Within PET-OMat-S (machine-learned potential), PtCu₄Ni₂ in P1̄ is found to have a volume of 12.1 Å³/atom. Ti3MoCo2Si2Ge in Pm was studied in DFT-r2SCAN, where its volume equals 13.7 Å³/atom. Ti3VMoC5 in Cm was studied in DFT-r2SCAN, where its volume equals 9.9 Å³/atom. Ca2Ag2Zn in C2/m was studied in DFT-r2SCAN, where its volume equals 23.7 Å³/atom. Within r2SCAN+rVV10, Zr2Ta2MoC5 in Imm2 is found to have a volume of 11.6 Å³/atom. Within EAM (force field), Ti in Im-3m is found to have a volume of 17.8 Å³/atom. In the lab, it shows a volume of 17.68 Å³/atom (298 K, diffraction). Within MACE-MPA-0 (machine-learned potential), marcasite-type nickel diselenide in Pnnm is found to have a volume of 18.1 Å³/atom. Experimentally, NiSe2 (Pa-3) has a volume of 17.65 Å³/atom (diffraction). CsSn₂Br₅ in I4/mcm was studied in SevenNet-0+D3(BJ) (machine-learned potential), where its volume equals 34.1 Å³/atom. Measurements on it find a volume of 34.36 Å³/atom (diffraction). Within DFT-r2SCAN, V3Mo2Ru in Cmmm is found to have a volume of 14.0 Å³/atom. Within SevenNet-0 (machine-learned potential), Sr₃Al₂SnGe in Imm2 is found to have a volume of 30.3 Å³/atom. α-gallium fluoride was studied in DFT-HSE06, where its volume equals 12.2 Å³/atom. In experiments on it, the volume is 11.77 Å³/atom (293 K, diffraction). Ti₄VPd₃ in P4/mmm was studied in DFT-r2SCAN, where its volume equals 15.3 Å³/atom.